DFT results

DFT-r2SCAN predicts that Ti2PtAl3 (space group Cmmm, orthorhombic) has a cell parameter a of 3.811 Å, a b lattice parameter of 12.05 Å, a c of 4.009 Å, a D_calc of 6.706 g/cc, a mean NN distance of 2.743 Å and a shortest Pt–neighbor distance in the first coordination shell of 2.726 Å. r²SCAN+D3(BJ) predicts that NbW3Se6Te2 (space group P-6m2, hexagonal) (uniaxially strained by -0.8% along [1-100]) has a cell parameter a of 3.339 Å, a c of 27.00 Å, a D_calc of 8.683 g/cc, a mean NN distance of 2.593 Å, a shortest Se–neighbor distance in the first coordination shell of 2.534 Å and a longest Se bond length in the first coordination shell of 2.545 Å. DFT-r2SCAN gives SnGeSi7C3 (space group Cm, monoclinic) (under biaxial strain of -4.5% in the (001) plane) a cell parameter a of 12.88 Å, a b lattice parameter of 3.285 Å, a c of 8.625 Å, a D_calc of 3.967 g/cc, a mean NN distance of 2.009 Å and a shortest C–neighbor distance in the first coordination shell of 1.837 Å. DFT-r2SCAN predicts that AgCu4NiSn2 (space group Pm) (+1% biaxial strain in the (010) plane) has a cell parameter a of 5.542 Å, a b lattice parameter of 4.298 Å, a c of 5.586 Å, a D_calc of 9.247 g/cc, a mean NN distance of 2.603 Å and a shortest Ag–neighbor distance in the first coordination shell of 2.638 Å. DFT-PBEsol gives SrPdNiGa5 (space group Imm2) a cell parameter a of 4.024 Å, a b lattice parameter of 7.141 Å, a c of 9.907 Å, a D_calc of 7.015 g/cc, a mean NN distance of 2.502 Å and a shortest Ni–neighbor distance in the first coordination shell of 2.272 Å. DFT-r2SCAN predicts that PdTl2F6 (space group P-3m1, trigonal) has a cell parameter a of 5.889 Å, a c of 4.715 Å, a D_calc of 7.378 g/cc and a mean NN distance of 2.138 Å. DFT-r2SCAN gives TiV2NbO8 (space group P2/m) (at 5 GPa) a cell parameter a of 4.584 Å, a b lattice parameter of 2.967 Å, a c of 9.161 Å, a D_calc of 4.940 g/cc, a mean NN distance of 1.933 Å and a shortest O–neighbor distance in the first coordination shell of 1.888 Å. r²SCAN+rVV10 gives Sn4Se3SC4N4F4 (space group Pm, monoclinic) (under biaxial strain of +1.5% in the (001) plane) a cell parameter a of 7.796 Å, a b lattice parameter of 4.366 Å, a c of 11.93 Å, a D_calc of 3.779 g/cc, a mean NN distance of 1.704 Å and a shortest F–neighbor distance in the first coordination shell of 2.195 Å. DFT-HSE06 gives Mg3Al2P4 (space group C2/c, monoclinic) (at 6 GPa) a cell parameter a of 11.68 Å, a b lattice parameter of 8.564 Å, a c of 6.519 Å, a D_calc of 2.555 g/cc and a mean NN distance of 2.393 Å. DFT-r2SCAN gives V6Ni3Pt (space group Amm2, orthorhombic) (at 8 GPa) a cell parameter a of 3.583 Å, a b lattice parameter of 3.525 Å, a c of 19.14 Å, a D_calc of 9.297 g/cc and a mean NN distance of 2.512 Å. DFT-PBEsol gives Pt2AgAuGa4 (space group Pm, monoclinic) a cell parameter a of 5.841 Å, a b lattice parameter of 3.489 Å, a c of 6.450 Å, a D_calc of 12.30 g/cc, a mean NN distance of 2.530 Å and a β (conventional cell) of 90.11 deg. DFT-PBEsol predicts that Zr5Ti3Co2Ag6 (space group I4mm, tetragonal) (at 10 GPa) has a cell parameter a of 3.998 Å, a c of 31.96 Å, a D_calc of 8.872 g/cc, a mean NN distance of 2.729 Å, a shortest Co–neighbor distance in the first coordination shell of 2.540 Å and a longest Co bond length in the first coordination shell of 2.827 Å. DFT-r2SCAN predicts that In3Ga4P6As (space group R3m, rhombohedral) has a cell parameter a of 4.011 Å, a c of 69.07 Å, a D_calc of 4.576 g/cc and a mean NN distance of 2.420 Å. DFT-HSE06 gives rock-salt CdS (space group Fm-3m) (+3.6% biaxial strain in the (111) plane) a cell parameter a of 5.536 Å, a D_calc of 5.672 g/cc, a mean NN distance of 2.768 Å, a shortest S–neighbor distance in the first coordination shell of 2.768 Å, a longest S bond length in the first coordination shell of 2.768 Å and a strain perpendicular to the (111) plane of -3.096 %. Experimentally, unstrained CdS (Fm-3m) has a = 5.464 Å (powder). Experimentally, unstrained CdS (greenockite, hexagonal, P63mc) has a density of 4.82 g/cm³. DFT-HSE06 predicts that GaBPAs (space group R3m, rhombohedral) has a cell parameter a of 3.610 Å, a c of 17.93 Å, a D_calc of 4.589 g/cc, a mean NN distance of 2.094 Å, a shortest P–neighbor distance in the first coordination shell of 1.955 Å and a longest P bond length in the first coordination shell of 1.955 Å. DFT-r2SCAN gives AlB4N3P2 (space group R3m, rhombohedral) a cell parameter a of 2.961 Å, a c of 36.08 Å, a D_calc of 3.167 g/cc and a mean NN distance of 1.720 Å. DFT-r2SCAN gives Sc2InN (space group R-3m, rhombohedral) (uniaxially strained by -1% along [0001]) a cell parameter a of 3.280 Å, a c of 22.01 Å, a D_calc of 5.313 g/cc, a mean NN distance of 2.459 Å, a shortest In–neighbor distance in the first coordination shell of 3.112 Å and a longest In bond length in the first coordination shell of 3.280 Å. DFT-HSE06 gives Ca2SnO4 (space group I4/mmm) (at 16 GPa) a cell parameter a of 3.872 Å, a c of 11.65 Å, a D_calc of 4.998 g/cc, a mean NN distance of 2.006 Å and a mean distance d_avg of the 6 nearest atoms from the Sn site of 1.959 Å. r²SCAN+D3(BJ) gives C2N2Te2Se (space group Pnma, orthorhombic) (at 1 GPa) a cell parameter a of 10.46 Å, a b lattice parameter of 14.03 Å, a c of 4.364 Å, a D_calc of 4.004 g/cc, a mean NN distance of 1.614 Å and an average distance from the Te site to its first coordination shell of 2.062 Å. r²SCAN+D3(BJ) predicts that Nb2GeSe2 (space group R-3m) (-1.2% uniaxial strain along [1-100]) has a cell parameter a of 3.596 Å, a c of 27.18 Å, a D_calc of 6.756 g/cc, a mean NN distance of 2.581 Å, a shortest Se–neighbor distance in the first coordination shell of 2.636 Å and a longest Se bond length in the first coordination shell of 2.637 Å. DFT-r2SCAN gives Sc4P3S (space group Cmmm, orthorhombic) (under biaxial strain of +1.6% in the (100) plane) a cell parameter a of 7.423 Å, a b lattice parameter of 10.75 Å, a c of 3.799 Å, a D_calc of 3.339 g/cc, a mean NN distance of 2.649 Å and a shortest Sc–neighbor distance in the first coordination shell of 2.629 Å. r²SCAN+D3(BJ) gives C12H14N4O6Zn (space group P-1, triclinic) (at 2 GPa) a cell parameter a of 4.889 Å, a b lattice parameter of 6.150 Å, a c of 11.89 Å, a D_calc of 2.000 g/cc, a mean NN distance of 1.176 Å and a shortest Zn–neighbor distance in the first coordination shell of 2.085 Å. When C12H14N4O6Zn (P-1) is measured, b = 6.469, c = 12.343 Å (single crystal, 273 K, single-crystal X-ray diffraction, on the paper's own axes). DFT-r2SCAN gives Co3Ni2AgIn2 (space group R3m, rhombohedral) a cell parameter a of 4.294 Å, a c of 21.35 Å, a D_calc of 9.230 g/cc and a mean NN distance of 2.547 Å. DFT-r2SCAN predicts that Mo2S3 (molybdenum sesquisulfide) (space group P2_1/m, monoclinic) (under biaxial strain of +0.75% in the (001) plane) has a cell parameter a of 6.187 Å, a b lattice parameter of 3.229 Å, a c of 8.654 Å, a D_calc of 5.678 g/cc, a mean NN distance of 2.384 Å and a shortest Mo–neighbor distance in the first coordination shell of 2.323 Å. Measurements on unstrained Mo2S3 (P21/m) find a density of 5.806 g/cm³ (x-ray). DFT-HSE06 predicts that CuAu-ordered copper indium sulfide (uniaxially strained by +1% along [110]) has a cell parameter a of 3.954 Å, a c of 5.495 Å, a D_calc of 4.687 g/cc, a mean NN distance of 2.375 Å, a shortest S–neighbor distance in the first coordination shell of 2.341 Å and a longest S bond length in the first coordination shell of 2.478 Å. When unstrained CuInS2 (chalcopyrite, I-42d) is measured, the density is 4.71 g/cm³. When unstrained CuInS2 (P-4m2) is measured, a = 3.932, c = 5.498 Å (single crystal, single-crystal X-ray diffraction). DFT-PBEsol gives Ni3In2Se2 (space group R-3m) (+1% uniaxial strain along [1-100]) a cell parameter a of 5.383 Å, a c of 14.05 Å, a D_calc of 8.020 g/cc, a mean NN distance of 2.402 Å, a shortest Ni–neighbor distance in the first coordination shell of 2.270 Å and a longest Ni bond length in the first coordination shell of 2.270 Å. In the lab, unstrained Ni3In2Se2 (R-3m) shows a = 5.416, c = 14.202 Å (powder X-ray diffraction). DFT-r2SCAN predicts that NbAu6Ag (space group C2/m) (-2.4% uniaxial strain along [001]) has a cell parameter a of 9.097 Å, a b lattice parameter of 4.191 Å, a c of 8.154 Å, a D_calc of 16.50 g/cc, a mean NN distance of 2.853 Å and a shortest Ag–neighbor distance in the first coordination shell of 2.886 Å. DFT-r2SCAN predicts that Ga6AlAs6Sb (space group R3m, rhombohedral) has a cell parameter a of 4.059 Å, a c of 69.60 Å, a D_calc of 5.101 g/cc and a mean NN distance of 2.465 Å. DFT-PBEsol predicts that Co9ZnGa2 (space group P4/mmm, tetragonal) (at 4 GPa) has a cell parameter a of 3.514 Å, a c of 10.52 Å, a D_calc of 9.398 g/cc, a mean NN distance of 2.478 Å, a shortest Zn–neighbor distance in the first coordination shell of 2.475 Å and a longest Zn bond length in the first coordination shell of 2.484 Å. DFT-PBEsol predicts that Y3Fe2B2N3 (space group I4/mmm, tetragonal) (ferromagnetic) has a cell parameter a of 3.412 Å, a c of 20.28 Å, a D_calc of 6.217 g/cc and a mean NN distance of 1.976 Å. DFT-r2SCAN predicts that CoNi3Si4 (space group R3) (+1% biaxial strain in the (11-20) plane) has a cell parameter a of 6.321 Å, a c of 7.715 Å, a D_calc of 6.546 g/cc, a mean NN distance of 2.331 Å, a shortest Co–neighbor distance in the first coordination shell of 2.311 Å and a longest Co bond length in the first coordination shell of 2.412 Å. DFT-r2SCAN predicts that CrRu2MoN4 (space group P3m1) has a cell parameter a of 2.766 Å, a c of 11.54 Å, a D_calc of 8.821 g/cc and a mean NN distance of 2.047 Å.